DFT results

According to MACE-MPA-0 (machine-learned potential), ordered Hf0.25Ti0.75S2 (C2/m, #12) (remark: doubtful: it relaxed to a cell whose proportions differ from the given one's by over 8%) has an enthalpy of formation of -1.23 eV per atom.
At the TASK level, orthorhombic MoB (+1% biaxial strain in the (100) plane, other dimensions held) shows an electronic density of states near the Fermi level (within about 0.2 eV) of 0.418 states/eV per atom and an average Fermi velocity of 6.116 10⁵ m/s.
According to hybrid DFT (HSE06), Zn3STe2 (P3m1, #156) (-0.5% uniaxial strain along [1-100]) has a computed energy gap of 1.19 eV.
According to hybrid DFT (HSE06), K2LaSbTe3S (Pm, #6) has a mean atomic volume of 35.6 Å3/atom.
According to r²SCAN+rVV10, NbPt2Se5Te (P3m1, #156) (remark: without LO-TO splitting) has a highest optical phonon frequency at Γ of 268 cm^-1.
According to WC, lead tantalum oxide (PbTa2O6) (P4/mmm, #123) has a computed energy gap of 2.14 eV.
According to RPA@r²SCAN, AlB3P4 (R3m) has an enthalpy of formation of -0.36 eV per atom.
At the GFN1-xTB (tight binding) level, ordered WS0.75Se1.25 (Pm, #6) (remark: doubtful: it relaxed to a cell whose proportions differ from the given one's by over 8%) shows an orientationally averaged effective hole mass (harmonic average) of 0.724 m_e.
At the r²SCAN+rVV10 level, silver bismuth telluride (AgBiTe2) (R-3m, #166) (started as P-3m1) shows a mean atomic volume of 29.1 Å3/atom. In experiments on AgBiTe2 (P-3m1), the volume is 29.89 Å³/atom (diffraction).
According to PET-OMAD-S (machine-learned potential), titanium platinum germanide (TiPtGe) (P4/nmm, #129) (+0.75% biaxial strain in the (001) plane) has a mean atomic volume of 18.3 Å3/atom.
At the r²SCAN+D3(BJ) level, ordered Sr0.5Ca0.5Sb2O4 (Cm, #8) (remark: doubtful) shows a m_e* of 0.92 m_e.
According to vdW-DF-cx, Co3Ni2 (P4/mmm) has a total magnetic moment per atom of 1.24 μB/atom. In experiments on Co0.6Ni0.4 (alloy, Fm-3m), the saturation moment per atom is 1.33 μB.
At the r²SCAN+D3(BJ) level, beta-O (R-3m, #166) shows a largest local spin magnetic moment μ_spin of 0.659 μB.
At the DFT (r2SCAN) level, sodium gallium chromium oxide (NaGaCr2O8) (C2/m, #12) shows a computed energy gap of 2.26 eV.
According to SevenNet-0 (machine-learned potential), ZnSnO3 (I4/mcm) has a lowest ω_opt(Γ) (< 0 if imaginary) of -286.4 cm^-1.
According to hybrid DFT (HSE06), Al7P5As2 (I-4m2, #119) has a computed energy gap of 2.13 eV.